Simulation summary

When tetragonal FeCuO (P4/nmm, No. 129) is calculated with r²SCAN, the mean Bader basin volume V_Bader of Cu is 11.8 Å^3, the mean Bader basin volume V_Bader of Fe is 9.1 Å^3 and the mean Bader basin volume V_Bader of O is 10.0 Å^3.
When Ba4FeNbO8 (P21/c) is calculated with r2SCAN+U, the mean Bader basin volume V_Bader of Ba is 23.7 Å^3, the mean Bader basin volume V_Bader of Fe is 10.1 Å^3, the mean Bader basin volume V_Bader of Nb is 9.0 Å^3 and the mean Bader basin volume V_Bader of O is 15.3 Å^3.
When trigonal PtCo₂La₆ (P3̄1m, No. 162) is calculated with r2SCAN+rVV10, the CIE L* is 78, the CIELAB a* is 0.00, the b* coordinate in CIELAB colour space is -2 and the CIE 1976 a,b chroma is 2.
When monoclinic CmIO₅ (C2/c, No. 15) is calculated with r²SCAN, the magnitude of the Cm spin magnetic moment with spin-orbit coupling is 6.12 μB.
We ran r2SCAN+U on 2H-CoAgO₂ and found that its in-plane (ab) hole effective mass is 3.4 m₀ and its mh* along c is 3.6 m₀.
We ran r²SCAN on orthorhombic Al₅Co₆Zr (Cmmm, No. 65) and found that its (ρλ)_max (worst transport axis) is 51.9 ×10⁻¹⁶ Ω m².
We ran r2SCAN+rVV10 on frolovite (CaB₂O₈H₈) and found that its average partial charge on calcium by Bader partitioning is 1.66 e, its average partial charge on hydrogen by Bader partitioning is 0.62 e, its average partial charge on boron by Bader partitioning is 2.43 e and its average partial charge on oxygen by Bader partitioning is -1.43 e.
When monoclinic SiC₃H₉Cl (P2₁/m, No. 11) is calculated with r2SCAN+rVV10, the mean atomic volume is 11 Å³/atom. Measurements on it find a volume of 11.72 Å³/atom (157 K, diffraction).